MgZn3Sn2SO7 (space group No. 8), pair in the close arrangement; HSE06 (remark: doubtful: the cells may differ in a second way, such as a distortion that only some of them made, so their differences needn't come from the stated change); computed largest energy gap near the Fermi level: 2.529 eV; computed highest occupied to lowest unoccupied eigenvalue gap: 2.529 eV
NaSi3Ge3 (space group Cmc21); r²SCAN; computed electronic band gap: 0.0 eV
monoclinic La2SiO5, substitutional barium impurity at the lanthanum site (Ba(La)) (7-fold site), 1/8 substitution; AM05; computed largest energy gap near the Fermi level: 4.353 eV; computed highest occupied to lowest unoccupied eigenvalue gap: 0.191 eV [experiment: La2SiO5 (P21/c): optical gap = 4.94 eV (undoped, indirect Tauc plot, diffuse reflectance)]
In5Al2As4Sb3 (space group No. 8); r²SCAN; lattice parameter along the a axis: 31.27 Å; cell parameter along the b axis: 4.371 Å; unit-cell edge length c: 6.162 Å
nickel silver fluoride (NiAgF2) (space group No. 166), (11-20) surface, t_film = 7.3 Å; PBEsol; specific surface energy: 0.6 J/m2
titanium molybdenum germanide (Ti2MoGe2) (space group No. 127), (101) surface, t_film = 12.3 Å; r²SCAN+SOC (remark: doubtful: it includes the strain energy of another functional's geometry); specific surface energy: 2.2 J/m2
intermetallic Ti6Mo2AlCo3 (space group No. 65); PET-OMat-S (machine-learned potential); compression modulus: 151 GPa
Ta4GaTe4Se4 (space group No. 216), substitutional germanium impurity at the gallium site (Ge(Ga)), 1/4 substitution; r²SCAN; substitutional energy: 1.3 eV
NaAgN2O4(100) surface (space group No. 43), t_film = 7.7 Å; HSE06; ionization potential: 6.6 eV
In3Ga2P4As (space group No. 8); SCAN+rVV10; computed largest energy gap near the Fermi level: 0.923 eV; computed highest occupied to lowest unoccupied eigenvalue gap: 0.923 eV
Zr3TiSeTe7 (space group No. 156), substitutional iodine impurity at the tellurium site (I(Te)) (site 6 of 7), 1/21 substitution; rVV10; substitutional energy: -0.6 eV
AcOCl (space group No. 129); r²SCAN; mean atomic volume: 22 Å3/atom [experiment: volume = 21.31 Å³/atom (diffraction)]
D022 NbAl3 (space group I4/mmm), Ni substituting for Al (site 1 of 2), 1 in 27; HSE06; average DOS within approximately ±0.4 eV of the Fermi level: 0.277 states/eV per atom
TeSe2, substitutional gallium impurity at the tellurium site (Ga(Te)) in a sheet, 1/16 substitution; PBEsol; substitutional energy: -0.7 eV
scandium aluminum nitride (ScAlN2) (space group No. 129), (110) surface, t_film = 10.8 Å; optB88-vdW; E_vac − E_CBM: 3.1 eV
vanadium molybdenum gallium carbide (VMo3Ga2C2) (space group No. 156), (11-20) surface, t_film = 4.5 Å; PBEsol; workfunction: 4.1 eV
scandium iridium boride (Sc2Ir6B) (space group No. 225); OFR2 (remark: doubtful: it includes the strain energy of another functional's geometry); formation energy: -0.8 eV/atom
Cu4ZnAl (space group C2/m); r²SCAN; mean atomic volume: 12 Å3/atom
intermetallic SrPt2GaAl (space group No. 119), substitutional iridium impurity at the platinum site (Ir(Pt)), 1/10 substitution; PET-OMat-S (machine-learned potential); substitutional energy: 0.8 eV
scandium vanadium rhodium boride (Sc2VRh5B2) (space group No. 127), neutral scandium-on-rhodium antisite defect (Sc(Rh)) (14-fold site), 40-atom supercell, referenced to the pure elements; MACE-MPA-0 (machine-learned potential); formation enthalpy: 1.5 eV
B5N4As (space group Imm2), Zn substituting for B (next to 3 N), 1 in 25; HISS (remark: doubtful: the cell isn't fully relaxed); average DOS within approximately ±0.4 eV of the Fermi level: 0.030 states/eV per atom
potassium thallium oxide (KTlO) (space group No. 12); HSE06; formation energy: -0.9 eV/atom
intermetallic LaYAl2 (space group No. 123); MS1; average DOS within approximately ±0.2 eV of the Fermi level: 0.380 states/eV per atom; average v_F: 4.975 10⁵ m/s
MgSiO3 perovskite, substitutional bromine impurity at the oxygen site (Br(O)) (4-fold site), 1/24 substitution; HSE06; computed largest energy gap near the Fermi level: 5.530 eV; computed highest occupied to lowest unoccupied eigenvalue gap: 0.623 eV; total spin magnetic moment of the cell: 1 Bohr magnetons; maximum site-projected spin moment: 0.102 Bohr magnetons [experiment: undoped MgSiO3 (enstatite, Pbca): band gap = 8.8 eV (300 K, normal-incidence specular reflectance)]
Cs2NbBr2I4 (space group No. 139), substitutional bismuth impurity at the niobium site (Bi(Nb)), 1/4 substitution; vdW-DF-C09 (remark: doubtful: it includes the strain energy of another functional's geometry); substitutional energy: 0.4 eV
Sc3Se2S(001) surface (space group No. 71), t_film = 5.7 Å; HSE06; average DOS within approximately ±0.2 eV of the Fermi level: 0.385 states/eV per atom
niobium tin sulfide (NbSnS4) (space group No. 12), freestanding sheet, 1L; rev-vdW-DF2; workfunction: 5.9 eV
calcium gold silicide (Ca4Au5Si3) (space group No. 8); r²SCAN; lattice parameter along the a axis: 10.53 Å; cell parameter along the b axis: 4.452 Å; unit-cell edge length c: 10.58 Å
intermetallic Rh4CoNi5(100) surface (space group No. 12), t_film = 19.1 Å; PBEsol; specific surface energy: 2.7 J/m2
WO2 (space group Fm-3m); r²SCAN+rVV10 (remark: doubtful: it includes the strain energy of another functional's geometry); formation energy: -1.6 eV/atom [experiment: WO2 (P21/c): formation enthalpy = -587 kJ/mol]
lanthanum platinum palladium phosphide (La2PtPdP2) (space group No. 187), neutral hydrogen at an interstitial site (H(i)), 24-atom supercell, referenced to the pure elements; SCAN (remark: doubtful: it includes the strain energy of another functional's geometry); formation enthalpy: 0.1 eV
rubidium potassium iron oxide (Rb4K2Fe2O5) (space group No. 8); HLE16; maximum site-projected spin moment: 3.432 Bohr magnetons